Cd4ZnSe3STe (C2), Imm2 order with 20% unlike pairs by Stillinger-Weber (force field) → energy relative to the Imm2 order with 40% unlike pairs 4.753 meV/atom
magnesium mercury zinc sulfide Mg2HgZnS4 (Cm), +3% isotropic strain within the (010) plane by HSE06 → volume 23 Å³ per atom
Cr4BC (I422) by MN12-SX → computed band gap 0.0 eV
C2GeSi (R3m) by r2SCAN → energy of formation 0.4 eV per atom
Ti3Cr3C4 (P3m1) by HSE06 → net moment 0.6 μB per atom
neodymium nickel carbide NdNi2C2 (Fddd) by PBE → lattice constant a 5.878 Å, lattice constant b 8.973 Å, lattice constant c 9.148 Å
yttrium iron silicide YFeSi (Pnma) by PBEsol → volume 16 Å³ per atom
AsCs2Mg4Na2Sb3 (I4mm) by PBEsol → bulk modulus 19 GPa
Ir3Fe3Cu2 (Cmmm), -3.6% biaxial strain in the (001) plane by PBEsol → density of states within about 0.2 eV of the Fermi level 0.938 states/eV per atom, spin polarisation near the Fermi level 0.95 %, largest spin moment on one atom 2.525 μB, energy relative to the unstrained cell 38.75 meV/atom, mean in-plane stress, positive in tension -15.01 GPa
CdCu2GeSe3Te (Cm) by PET-MAD-S 1.6 (machine-learned potential) → lowest optical phonon at the zone centre (negative if imaginary) 45.62 cm⁻¹
aluminum telluride (I41md) by PBEsol → elastic Debye temperature 159.9 K
C5H11NO5 (Cc), at a pressure of 4 GPa by DD-r2SCANH → computed band gap 9.2 eV
CsHMoO9P2 (P21/c) by r2SCAN → bulk modulus 21 GPa
V6ON5 (I4/mmm) by HSE06 (remark: doubtful: it includes the strain energy of another functional's geometry) → energy of formation -0.8 eV per atom
potassium zinc arsenide KZnAs (P63/mmc) by PBEsol → computed band gap 0.4 eV
CoPt3Al12 (P4/mmm) by PBEsol → density 6.963 g/cm³, mean distance to the nearest neighbour 2.701 Å, lattice constant a 3.864 Å, lattice constant c 15.46 Å, mean distance from the Al site to its 12 nearest neighbours 2.733 Å
BeCdP4PbSn (I-4) by r2SCAN → computed band gap 0.3 eV
post-perovskite alumina by TPSS → computed band gap 4.8 eV [observed: Al2O3 (α (sapphire), R-3c): band gap = 8.8 eV]
Ge4Si (R-3m) by HSE06 → volume 22 Å³ per atom
hafnium niobium oxide Hf3NbO8 (Cmmm), +3% uniaxial strain parallel to [010] by r2SCAN → density of states within about 0.4 eV of the Fermi level 0.410 states/eV per atom, energy relative to the unstrained cell 13.82 meV/atom, uniaxial stress, positive in tension 14.15 GPa
CaNO2V (I4/mcm), keeping the CaTaNO2 lattice by PBEsol → computed band gap 0.0 eV
barium tin sulfide BaSnS3 (Cmcm) by PET-MAD-S 1.6 (machine-learned potential) (remark: doubtful: the cell is unstable against strain in DFT) → shear modulus (Hill average) 28.01 GPa, Young's modulus (Hill average) 72.54 GPa, Poisson's ratio (Hill average) 0.295, longitudinal speed of sound in a polycrystal 4.527 km/s, transverse speed of sound in a polycrystal 2.442 km/s, elastic Debye temperature 277.9 K
SbGa4NAs4 (R3m) by PBEsol → energy of formation -0.1 eV per atom
magnesium cadmium mercury sulfide MgCd2HgS4 (P3m1) by HSE06 → elastic constant C33 94.86 GPa, elastic constant C44 16.49 GPa, Poisson's ratio (Hill average) 0.357, longitudinal speed of sound in a polycrystal 4.193 km/s, transverse speed of sound in a polycrystal 1.977 km/s, elastic Debye temperature 226.7 K
magnesium cadmium zinc oxide Mg2CdZn4O7 (R3m), uniaxial [0001] strain of -4.5%, laterally clamped by r2SCAN → hole mass (harmonic mean over directions) 0.764 m_e, energy relative to the unstrained cell 19.40 meV/atom, uniaxial stress, positive in tension -10.97 GPa
HgZn4Se4Te (R3m) by Stillinger-Weber (force field) → volume 25 Å³ per atom
indium tin oxide InSnO3 (P-31m) by r2SCAN → onset of strong absorption (10 per μm) 3.145 eV, reflectance at 589 nm 14.29 %, refractive index at 589 nm 2.193, refractive index at 193 nm 1.616, extinction coefficient at 193 nm 0.719
intermetallic Pt6Ag2Zn (Fmmm), +1.2% isotropic strain within the (001) plane by r2SCAN → lattice constant a 3.953 Å, lattice constant b 11.92 Å, lattice constant c 11.88 Å, density 17.23 g/cm³, mean distance to the nearest neighbour 2.770 Å, shortest distance from Ag to its first shell of neighbours 2.778 Å
1T-manganese ditelluride (P-3m1) by r2SCAN+rVV10 → volume 26 Å³ per atom [observed: MnTe2 (Pa-3): volume = 27.89 Å³/atom (diffraction)]
vanadium(III) bromide (C2/m), in the ferromagnetic phase by r2SCAN+D3(BJ) → energy of formation -1.4 eV per atom [observed: VBr3 (R-3): formation enthalpy = -107 kcal/mol, or -1.16 eV/atom (298 K)]
intermetallic Fe2Co2Pt5Au3 (Cm) by EAM (force field) → lowest optical phonon at the zone centre (negative if imaginary) 53.59 cm⁻¹
intermetallic Hf2ZnNi3Al2 (P3m1) by MACE-MPA-0 (machine-learned potential) (remark: without LO-TO splitting) → top optical phonon 343 cm⁻¹